DFT results

GeSi2O6 (C2, #5), ε_biax = +2.4% in the (001) plane by HSE06@PBE -> theoretical Eg^dir 6.604 eV
Pb2SSe (R-3m, #166) by PBEsol -> theoretical VBM–CBM gap 0.2 eV [measured: PbS0.5Se0.5 (alloy, Fm-3m): band gap 0.33 eV (300 K)]
Ga6Al2NP7 (Pm) by MACE-MPA-0+D3(BJ) (machine-learned potential) -> lowest zone-center optical phonon frequency (negative if imaginary) 80.63 1/cm
Hf2SSe3 (P-3m1), P-3m1 order with 25% unlike pairs by LDA (remark: doubtful: it includes the strain energy of another functional's geometry) -> formation energy -1.5 eV per atom
Rb3BrI2 (P-3m1), on the lattice of K3BrI2 by PBE -> me* 0.34 m0
B2 WMo (Pm-3m, #221), under 6 GPa pressure by PBEsol -> DOS near EF (about ±0.2 eV) 0.510 states/eV per atom, average electron speed at the Fermi level 6.554 10⁵ m/s, ΔH relative to the CuPt structure type -427.1 meV atom⁻¹
Sn2Si3CGe4 (Imm2), +2% biaxial strain in the (001) plane, other dimensions held by vdW-DF -> DOS near EF (about ±0.2 eV) 0.117 states/eV per atom, total energy per atom referenced to zero strain 7.829 meV atom⁻¹, mean in-plane stress σ∥ (positive = tensile) 2.523 GPa
HfTi2N3 (I4/mmm), +2.4% biaxial strain in the (100) plane, other dimensions held by PBEsol -> DOS near EF (about ±0.2 eV) 0.382 states/eV per atom, total energy per atom referenced to zero strain 22.47 meV atom⁻¹, mean in-plane stress σ∥ (positive = tensile) 14.32 GPa